Q: What does DFT (LDA) give for W$_{3}$Ge$_{2}$Si$_{4}$ (space group Cm) (biaxially strained by +2.25% in the (100) plane, cell otherwise fixed)?
A: The elastic strain energy is 22.43 meV per atom and the average in-plane normal stress (+ tensile, − compressive) is 11.67 GPa.

Experiment gives unstrained SiO2 (P3221) a volume of 12.55 Å³/atom (diffraction).
Task: estimate the non-SCC DFTB (tight binding) result for SiO2 (space group C2/c) (-1.5% uniaxial strain along [100]).
Answer: atomic volume 14 Å^3/atom

Q: What does DFT-PBE give for CaFeGa$_{4}$ (space group Pmma)?
A: The formation energy is -0.3 eV/atom.

Q: What does PBE+U give for Ni$_{3}$Ga$_{2}$VO$_{8}$ (space group R$\bar{3}$m)?
A: The formation energy is -1.9 eV/atom.

Task: estimate the PET-OMat-S (machine-learned potential) result for CoNiGeSi (space group Pm).
Answer: G$_{H}$ 66.00 GPa, E$_{Hill}$ 174.1 GPa, Voigt-Reuss-Hill Poisson ratio ν$_{VRH}$ 0.319, isotropic aggregate V$_{P}$ 5.899 km/s, speed of sound (shear waves, polycrystal) 3.041 km/s and Debye temperature (elastic) 434.5 K

Task: estimate the GW (G0W0 from PBE) result for half-Heusler TiPtSn (ε$_{biax}$ = -3% in the (001) plane).
Answer: computed E$_{gap}$ 1.0 eV

Task: estimate the DFT (LDA) result for InGaNAs (space group R3m).
Answer: atomic volume 19 Å^3/atom

Q: What does GFN1-xTB (tight binding) give for TiMoS$_{4}$ (space group P$\bar{6}$m2) (remark: doubtful: it relaxed to a cell whose proportions differ from the given one's by over 8%)?
A: The minimum optical phonon frequency ω$_{min}$ at the Γ point (imaginary modes negative) is 17.69 cm-1.

Task: estimate the revPBE result for rutile TiO2 (space group P42/mnm) (-1% biaxial strain in the (001) plane).
Answer: elastic strain energy 2.157 meV per atom and average in-plane normal stress (+ tensile, − compressive) -3.238 GPa

When CaF2 (Fm-3m) is measured, the band gap is 12.0 eV.
Q: What does GW (G0W0 from PBE) give for calcium fluoride (space group Fm$\bar{3}$m)?
A: The computed E$_{gap}$ is 10.7 eV.

Task: estimate the DFT-PBEsol result for Sr2AlNbO6 (space group P4/mmm) (-3% biaxial strain in the (100) plane, other dimensions held).
Answer: computed E$_{gap}$ 0.4 eV

Task: estimate the DFT-PBEsol result for ReWMo$_{2}$O$_{12}$ (space group Imm2).
Answer: atomic volume 14 Å^3/atom

Task: estimate the MACE-MPA-0+D3(BJ) (machine-learned potential) result for TiSi$_{2}$O$_{6}$ (space group C222).
Answer: formation energy -3.0 eV/atom

Q: What does SCAN give for Y$_{3}$Ga$_{2}$Al$_{3}$N$_{8}$ (space group Pm) (fixed In$_{3}$Ga$_{2}$Al$_{3}$N$_{8}$ cell) (remark: doubtful: the cell isn't fully relaxed)?
A: The electron band mass is 0.32 m_0.

Task: estimate the PBE+D3(BJ) result for MoSSe (space group P-3m1) (P-3m1 order with 25% unlike pairs).
Answer: formation energy -0.8 eV/atom

Q: What does r2SCAN+rVV10 give for TaMoS$_{4}$ (space group P$\bar{3}$m1) (ε$_{biax}$ = +1.6% in the (10$\bar{1}$0) plane)?
A: The density of states N(E) averaged over approximately E$_{F}$ ± 0.4 eV is 0.304 states/eV per atom.

Q: What does DFT-PBEsol give for ScGaO$_{3}$ (space group P6$_{3}$/mmc) (ε$_{biax}$ = +1% in the (0001) plane)?
A: The strain perpendicular to the (0001) plane is -1.035 %.

Task: estimate the DFT-PBE result for Na3AsP2H18 (space group P-3m1).
Answer: computed E$_{gap}$ 0.0 eV

Q: What does DFT-PBE give for PtAuIn$_{2}$Ge$_{2}$ (space group R$\bar{3}$m) (remark: doubtful)?
A: The c lattice constant is 24.05 Å.

Q: What does DFT-PBEsol give for Au$_{2}$BiInO$_{4}$ (space group P$\bar{3}$m1)?
A: The computed direct band gap is 1.206 eV.

Q: What does PET-OMAD-S (machine-learned potential) give for PtCdAl2 (space group P-3m1)?
A: The G$_{H}$ is 21.78 GPa, the E$_{Hill}$ is 58.08 GPa, the elastic stiffness c11 is 97.76 GPa, the elastic stiffness c12 is 3.64 GPa, the elastic stiffness c13 is 44.53 GPa and the elastic stiffness c33 is 209.1 GPa.

Q: What does DFT-r2SCAN give for Mo$_{2}$CuNiAl$_{8}$ (space group P4/mmm) (ε$_{biax}$ = -2.4% in the (100) plane)?
A: The atomic volume is 17 Å^3/atom.

Q: What does rev-vdW-DF2 give for ordered ZnS$_{0.5}$Se$_{0.5}$ (space group Amm2)?
A: The atomic volume is 20 Å^3/atom.

Task: estimate the DFT (LDA) result for ordered Ga$_{0.5}$Al$_{0.5}$N (space group P3m1).
Answer: atomic volume 11 Å^3/atom